Simulation summary

With r²SCAN, we obtain for Al2Ho5Ir2Zr3 (space group F-43m) (remark: 4f moments left out) a maximum on-site magnetic moment of 0.54 μ_B, a magnetisation μ_0M of 0.12 T, an absolute value of the spin polarization at E_F of 10 % and an energy of the lowest non-ferromagnetic order relative to the ferromagnetic state of 8 meV per magnetic atom.
Calculations on Ca4CuI12NaRb2 (space group C2/m) with r2SCAN+rVV10 yield a volume of 41.8 Å³ per atom.
With r²SCAN, we obtain for B2LaRu2 (space group Fddd) a net magnetic moment μ of 0.00 Bohr magnetons per atom.
Calculations on a neutral V_O center in ordered Sr0.25Ca0.75HfO3 (space group Pmc2_1) (O-rich) with r²SCAN yield a formation energy of 7.17 eV.
With r²SCAN, we obtain for BCaClN2Sr (space group Pnma) a crystallographic density D_x of 3.28 g cm⁻³, an E_compound − E_competing phases of 107 meV/atom and a cohesive energy of 5.12 eV atom⁻¹.
Calculations on Bi3NbO7 (space group C2221) with HSE06 yield a calculated minimum direct energy gap of 3.19 eV, a calculated band gap in the presence of spin-orbit coupling of 2.87 eV, a crystallographic density D_x of 8.48 g cm⁻³ and an E_compound − E_competing phases of 22 meV/atom.
Calculations on a (012)-oriented surface of cotunnite-type Cl2Sn with r2SCAN+rVV10 yield a specific surface energy of 0.25 J/m2.
Calculations on Zn2TeS (space group Cm) with r²SCAN yield an E_f of -0.72 eV atom⁻¹.
Calculations on HgKNaTe (space group F-43m) with HSE06 yield a calculated energy gap of 1.86 eV.
Calculations on AlBr3Cl4Tl4 (space group P6_3) with r2SCAN+rVV10 yield an E_f of -1.30 eV atom⁻¹.
Calculations on YScMg14 (space group Cm) with r²SCAN yield a calculated energy gap of 0.00 eV.
With r²SCAN, we obtain for LiIrO4 (space group Cmmm) a volume of 10.7 Å³ per atom.
With r²SCAN, we obtain for B8Ba24InO24Sb7 (space group P-3m1) a shear modulus G of 26 GPa and a modulus of elasticity in tension of 66 GPa.
With PBEsol, we obtain for a (20-1)-oriented surface of BiO3Y3 (space group C2/m) a specific surface energy of 0.99 J/m2.
With r²SCAN, we obtain for C2GaSc2Ta (space group P6_3/mmc) a net magnetic moment μ of 0.00 Bohr magnetons per atom.
With r²SCAN, we obtain for a (211)-oriented surface of BeMgP4Sn2 (space group I-4) a specific surface energy of 0.89 J/m2.
Experimentally, Pd3Ti (Pm-3m) has a volume of 13.94 Å³/atom (diffraction). With r²SCAN, we obtain for Ni3Ti-type Pd3Ti a volume of 14.8 Å³ per atom.
With r²SCAN, we obtain for Rh2SbTe3 (space group Pc) a volume of 22.6 Å³ per atom.
Calculations on BaInI3 (space group Pnma) with r2SCAN+U ΔSCF, scaled to measurement yield an est. first 4f-to-5d transition energy of Ce(III) in absorption of 3.08 eV.
With r2SCAN0, we obtain for Ba7Ca8O16Sn (space group Pmn2_1) an E_f of -2.83 eV atom⁻¹.
With HSE06, we obtain for O5Sb2 (space group Pccn) a net magnetic moment μ of 0.00 Bohr magnetons per atom.
With HSE06, we obtain for GeNb2O6 (space group Cc) a calculated minimum direct energy gap of 2.76 eV and a calculated band gap in the presence of spin-orbit coupling of 2.71 eV.
With r²SCAN, we obtain for Sn3WO6 (space group R-3m) a volume of 21.5 Å³ per atom.
With HSE06, we obtain for ZnAl2GeN4 (space group P-42m) a calculated minimum direct energy gap of 3.89 eV.
With r²SCAN, we obtain for CaN16Tb3Y12 (space group Im-3m) a crystallographic density D_x of 6.36 g cm⁻³, an E_compound − E_competing phases of 17 meV/atom and a DOS at the Fermi level of 0.19 per eV per atom.
With r²SCAN, we obtain for CaGe2O5 (space group C2/c) a shear modulus G of 53 GPa and a modulus of elasticity in tension of 137 GPa.
With r²SCAN, we obtain for K2Mg[B6O7(OH)6]2·4H2O (space group P-1) a volume of 9.1 Å³ per atom.
With r²SCAN, we obtain for Ga4Nb3O14 (space group P-1) a volume of 11.0 Å³ per atom.
With the study of a defect (r2SCAN+rVV10, against HSE06's band edges), we obtain for a C_N center in N4Si2W (space group R3m) a defect formation energy for a midgap Fermi level, minimized over the allowed atomic chemical potentials of 1.17 eV.
Calculations on Cs2Mg2O12PtSb2Ti (space group P-1) with r²SCAN yield a crystallographic density D_x of 5.25 g cm⁻³, an E_compound − E_competing phases of 31 meV/atom and a cohesive energy of 4.77 eV atom⁻¹.
With r²SCAN, we obtain for MgV10Cu7 (space group Amm2) a volume of 13.1 Å³ per atom.
Calculations on Sc2Re3Al (space group P63/mmc) with r²SCAN yield a bulk modulus B of 192 GPa.